Within vdW-DF-C09, 4H-SiC (+0.75% biaxial strain in the (0001) plane) is found to have an energy difference ΔE with respect to the unstrained lattice of 2.190 meV atom⁻¹ and an avg. in-plane stress (+ = tension) of 4.326 GPa.

Within DFT-LDA, MnPbI₄ [R3̄m, rhombohedral] is found to have a lowest ω$_{opt}$(Γ) (< 0 if imaginary) of 17.64 cm^-1.

Ni$_{2}$GeSi [P2$_{1}$] (-1.2% biaxial strain in the (001) plane) was studied in MACE-MPA-0 (machine-learned potential), where its mean atomic volume equals 12.0 Å³/atom.

YGe2InTe5 [P3m1] was studied in optB86b-vdW (remark: doubtful: it includes the strain energy of another functional's geometry), where its formation energy per atom equals -0.50 eV per atom.

Al$_{2}$B$_{4}$N$_{3}$As$_{3}$ [Amm2] (on the lattice of Al2B4N3P3) was studied in HSEsol, where its computed bandgap energy equals 0.94 eV.

When PdFe (CuAu (L1_0) type, ordered, P4/mmm) is measured, the ordered moment is 2.9 μB (for Fe, extrapolated to 0 K, neutron diffraction and magnetization). PdFe [Pm$\bar{3}$m] was studied in r2SCAN meta-GGA (remark: not the ground state), where its density of states within about 0.2 eV of the Fermi energy equals 1.055 states/eV per atom, its average Fermi velocity equals 3.333 10⁵ m/s, its spin polarization ratio near the Fermi energy equals -76.44 % and its maximum atom-resolved spin moment equals 3.304 μ_B.

Bi$_{4}$NO$_{4}$Br [C2/m] (-4.5% uniaxial strain along [010], other dimensions held) was studied in DFT (PBE), where its computed bandgap energy equals 0.66 eV.

Within GFN1-xTB (tight binding), SnSiGe$_{2}$ [I$\bar{4}$2d] (+1.5% biaxial strain in the (001) plane) is found to have a mean atomic volume of 25.5 Å³/atom.

Within DFT (PBEsol), V$_{6}$PN$_{2}$ [P$\bar{3}$1m] (+4.5% shear strain between [11-20] and [1-100]) is found to have a density of states within about 0.2 eV of the Fermi energy of 0.739 states/eV per atom, an energy difference ΔE with respect to the unstrained lattice of 5.317 meV atom⁻¹ and a shear stress σ$_{s}$ of 3.097 GPa.

Bi$_{2}$AlFeO$_{6}$ [R3] (-3% uniaxial strain along [0001]) was studied in HSEsol (remark: not the ground state), where its computed bandgap energy equals 2.96 eV.

Ba$_{2}$SrSn$_{3}$O$_{9}$ [P4/mmm] was studied in HSEsol, where its computed bandgap energy equals 2.14 eV.

Within DFT (PBEsol), HfMg$_{2}$ [Fd$\bar{3}$m] is found to have a mean atomic volume of 21.0 Å³/atom.

In experiments on GaAs (F-43m), the band gap is 1.4 eV (300 K). Within SCAN, wurtzite GaAs [P63mc] is found to have a computed bandgap energy of 0.74 eV.

Experimentally, Cu2Se (α, Fm-3m) has a band gap of 1.25 eV. Within DFT (PBE), Cu2Se [R-3m] is found to have a computed bandgap energy of 0.55 eV.

In experiments on unstrained NaSbO3 (R-3), the volume is 12.92 Å³/atom (diffraction). ilmenite NaSbO$_{3}$ [R$\bar{3}$] (+2.4% biaxial strain in the (0001) plane) was studied in DFT (PBE), where its mean atomic volume equals 14.1 Å³/atom.

CuCdS2 [P-4m2] (at 6 GPa) was studied in MACE-MPA-0 (machine-learned potential), where its mean atomic volume equals 19.8 Å³/atom.